According to DFT (LDA), the orthorhombic ordered GaP$_{0.4}$As$_{0.6}$(100) surface (Imm2) (5.9 Å thick film) has an EA of 4.97 eV. According to DFT (LDA), the monoclinic Ga$_{2}$Te$_{3}$(010) surface (Cc) (14.2 Å thick film) has an EA of 4.65 eV. At the DFT (LDA) level, the rhombohedral GaAlO$_{3}$(10-11) surface (R-3) (16.3 Å thick film) shows an EA of 4.91 eV. According to DFT (LDA), a free-standing 2D crystal of monoclinic SnGeSeTe (P2$_{1}$/m) (layer count 2) has an EA of 4.26 eV. At the r2SCAN+rVV10 level, a free-standing 2D crystal of hexagonal GaS (P-6m2) (number of layers: 1) shows an EA of 3.70 eV. At the DFT-PBEsol level, the B3 AlP(110) surface (7.7 Å thick film) shows an EA of 4.46 eV. According to DFT-PBE, the InP(110) surface (6.3 Å thick film) has an EA of 4.51 eV. As measured, it has an electron affinity of 4.38 eV (single crystal, (110) face, photoelectric threshold minus gap). At the HSE06@PBE level, a free-standing 2D crystal of rhombohedral B$_{2}$CSe (R3m) (number of layers: 1) (remark: doubtful) shows an EA of 3.21 eV. At the HSE06@PBE level, a free-standing 2D crystal of monoclinic InAlS$_{3}$ (Cm) (layer count 3) (remark: doubtful) shows an EA of 5.28 eV. At the DFT (LDA) level, a free-standing 2D crystal of monoclinic Ga$_{3}$Te$_{2}$Se (Cm) (number of layers: 1) shows an EA of 3.63 eV. According to DFT-PBEsol, a free-standing 2D crystal of rhombohedral SnTe (R-3m) (layer count 2) has an EA of 4.14 eV. Measurements on SnTe (cubic, Fm-3m) find an electron affinity of 4.5 eV (298 K). According to PW91+SOC, the zinc-blende Si$_{0.5}$Ge$_{0.5}$(110) surface (F-43m) (7.9 Å film with H-terminated surfaces) has an EA of 3.38 eV. According to DFT-PBE, the (10-10) surface of hexagonal InGaO3 (P63/mmc) (5.8 Å film) has an EA of 4.83 eV. According to PBE+D3(BJ), the trigonal AlB$_{2}$P$_{2}$Sb(11-20) surface (P3m1) (7.2 Å thick film) has an EA of 4.55 eV. According to DFT-PBEsol, the tetragonal rutile SnO$_{2}$(100) surface (4.8 Å thick film) has an EA of 6.32 eV. Measurements on SnO2 (rutile, P42/mnm) find an electron affinity of 4.5 eV (approximate, from conduction band minimum versus vacuum). According to DFT (LDA), the trigonal ordered Mg$_{0.5}$Zn$_{0.5}$O(11-20) surface (P3m1) (9.9 Å thick film) has an EA of 4.20 eV. According to revPBE+D3(BJ), the (11-20) surface of InGaN2 (P3m1) (5.0 Å film) has an EA of 4.43 eV. According to TPSS, the monoclinic InGa$_{3}$As$_{3}$Sb(010) surface (Cm) (10.4 Å thick film) has an EA of 4.12 eV. According to PBEsol+D3(BJ), a sheet of CdZnCl4 (C2/m) (2 layers) has an EA of 3.51 eV. At the SCAN level, the orthorhombic Ta$_{2}$O$_{5}$(010) surface (Cmmm) (6.5 Å thick film) shows an EA of 3.60 eV. In the lab, Ta2O5 (phase not stated) shows an electron affinity of 3.3 eV. At the DFT-PBEsol level, the cubic Ba$_{2}$CaMoO$_{6}$(110) surface (Fm-3m) (5.9 Å thick film) shows an EA of 2.24 eV. According to DFT-PBE, the hexagonal ZrSiC$_{2}$(11-20) surface (P6$_{3}$mc) (6.6 Å thick film) has an EA of 2.77 eV. According to DFT-PBEsol, the orthorhombic Cd$_{2}$ZnTe$_{3}$(110) surface (Cmc2$_{1}$) (13.2 Å thick film) has an EA of 3.85 eV. According to DFT-PBE, the zinc-blende ZnS(110) surface (F-43m) (15.2 Å thick film) has an EA of 3.64 eV. Measurements on it find an electron affinity of 3.8 eV ((110) face, photoemission ionisation energy minus band gap).